First-principles data

Within DFT-LDA, trigonal GaIn3Se4 in #156 (-0.5% uniaxial strain along [0001]) is found to have an energy relative to the unstrained structure of 0.107 meV/atom and a uniaxial normal stress (compression negative) of -0.176 GPa.
Within GGA-PBEsol, cubic Mn3Ga in Fm-3m (remark: not the ground state) is found to have an average DOS within approximately ±0.2 eV of the Fermi level of 1.346 states/eV per atom, a mean Fermi velocity ⟨v_F⟩ of 1.544 10⁵ m/s, a degree of spin polarisation around E_F of 30.94 % and a maximum local spin moment of 1.145 μ_B. Measurements on Mn3Ga (I4/mmm) find an ordered moment of 2 μB (powder, for Mn, neutron diffraction).
Within GGA-PBE, Ca2N in R-3m is found to have a ρλ perpendicular to the c-axis of 22.45 10⁻¹⁶ Ω m² and a bulk resistivity × MFP, c direction of 262.4 10⁻¹⁶ Ω m².
hexagonal MoWO4 in #187 (-3% biaxial strain in the (0001) plane, other dimensions held) was studied in GW (G0W0@PBE), where its calculated E_g^dir equals 2.251 eV.